Simulation summary

compound  symmetry  case  functional  remark  result  experiment
CuNbO3  No. 12  -  DFT (r2SCAN)  doubtful  mean electronic relative permittivity 5.780; long-wavelength refractive index (mean over directions) 2.404  -
CsCoS2  No. 71  -3.6% strain applied along the [001] axis  hybrid DFT (HSE06)  -  volume 29.9 Å³/atom  -
2H-SnS2  P-3m1  -  r²SCAN+D3(BJ)  without LO-TO splitting  highest zone-center phonon frequency 345 cm-1  highest zone-centre phonon 339 cm⁻¹ (single crystal, room-temperature far-infrared reflectivity)
SrCa2Cd  No. 99  -  hybrid DFT (HSE06)  doubtful  mean Fermi velocity 4.475 10⁵ m/s  -
NiC2N2SeS  No. 8  -  r²SCAN+rVV10  -  volume 16.5 Å³/atom  -
La4Cr4SeS  C2/m  -  DFT-PBEsol  not the ground state; doubtful  formation energy -0.41 eV/atom  -
LaZn5P  No. 123  -  DFT (r2SCAN)  -  density 5.887 g/cm³; mean distance to the nearest neighbour 2.707 Å; lattice constant a 4.150 Å; lattice constant c 8.135 Å; mean distance from the Zn site to its first shell of neighbours 3.034 Å  -
Zr4AlGe  No. 97  -  DFT-PBEsol  -  elastic constant C33 214.2 GPa; elastic constant C44 93.87 GPa; Poisson's ratio (Hill average) 0.250; longitudinal speed of sound in a polycrystal 5.706 km/s; transverse speed of sound in a polycrystal 3.294 km/s; elastic Debye temperature 402.2 K  -